Formula; Symmetry; Case; experiment; Theory; Remark; Result
Sc2TiO; P63/mmc; -; -; DFT-HSE06; -; cell volume per atom 15.9 Å³/atom
NiSi; C2/m; at the lattice parameters of PtSi; -; GAM; -; "N(E) within ~0.2 eV of E_F 0.557 states/eV per atom; average band velocity magnitude at E_F 5.559 10⁵ m/s"
TiHf2Se4Te2; P3m1; -; -; r²SCAN+D3(BJ)-ATM+SOC; -; N(E) within ~0.2 eV of E_F 0.223 states/eV per atom
WTa3Ti2C3; P3m1; -; -; PET-OMAD-S (machine-learned potential); without LO-TO splitting; highest-frequency Γ mode without LO–TO splitting 663 cm⁻¹
ZnPdLaCa; Amm2; -; -; MACE-MPA-0 (machine-learned potential); -; formation energy -0.55 eV atom⁻¹
NiIrZrMg; F-43m; -; -; rMGGAC; -; calculated band gap 0.00 eV
InSc2YN; P4/mmm; uniaxial strain ∥ [110]: -0.75%; -; DFT-PBEsol; -; minimum optical phonon frequency ω_min at the Γ point (imaginary modes negative) 113.3 cm⁻¹
GaAlAsSb; R3m; -; -; DFT-PBEsol; -; formation energy -0.21 eV atom⁻¹
Ba2ZrTiO6; Fm-3m; -; Ba2ZrTiO6 (alloy, Pm-3m): band gap = 3.3 eV (diffuse reflectance); r²SCAN0+SOC; -; calculated band gap 4.93 eV
Al4CuTi; P3m1; -; -; DFT-PBEsol; -; "minimum optical phonon frequency ω_min at the Γ point (imaginary modes negative) 75.34 cm⁻¹; ab-plane electron-phonon resistivity at 300 K 24.37 micro-ohm cm; phonon contribution to the c-axis resistivity at 300 K 53.50 micro-ohm cm; EPC constant λ 0.817; electronic mean free path at T = 300 K 4.202 nm"
Mo2Nb3; I4/mmm; -; -; DFT-PBEsol; without LO-TO splitting; highest-frequency Γ mode without LO–TO splitting 241 cm⁻¹
ZrHf2Sc9; Immm; -; -; DFT-HSE06; -; "N(E) within ~0.4 eV of E_F 1.246 states/eV per atom; energy relative to the composition-weighted average of Sc3Zr and Sc3Hf in their I4/mmm forms 0.479 meV atom⁻¹"
TaRbSe2; P-6m2; -; -; DFT-r2SCAN; -; formation energy -1.02 eV atom⁻¹
Cu3Au-type SnPt3; -; (001)-plane biaxial strain: +1%; -; DFT-r2SCAN; without LO-TO splitting; highest-frequency Γ mode without LO–TO splitting 170 cm⁻¹
K2CdThTe3S; Pm; -; -; r²SCAN+D4; -; formation energy -1.29 eV atom⁻¹
LiTlSSe; I212121; -; -; HISS+SOC; -; calculated band gap 2.09 eV